Simulation summary

[r²SCAN+D4] 51R-SiC in R3m: volume = 10.3 Å³/atom [experiment: volume = 10.34 Å³/atom (51-layer polytype, diffraction)]
[Stillinger-Weber (force field)] Cd2SeTe in #156: volume = 30.7 Å³/atom
[SevenNet-0 (machine-learned potential)] Ga4AlAs5 in #44, uniaxially strained by -2.25% along [100]: volume = 23.5 Å³/atom
[PBE] Ti3Bi in #194: volume = 18.8 Å³/atom
[vdW-DF-C09] A-La2O3: volume = 16.0 Å³/atom [experiment: La2O3 (Ia-3): volume = 18.62 Å³/atom (diffraction)]
[PBEsol] KRuSn2O6 in P4/mmm: volume = 13.0 Å³/atom
[PBE] Fe8Co7Ni in #123, (001) in-plane biaxial strain of +1%: volume = 11.6 Å³/atom
[LDA] PbSnTi2O6 in #123: volume = 11.7 Å³/atom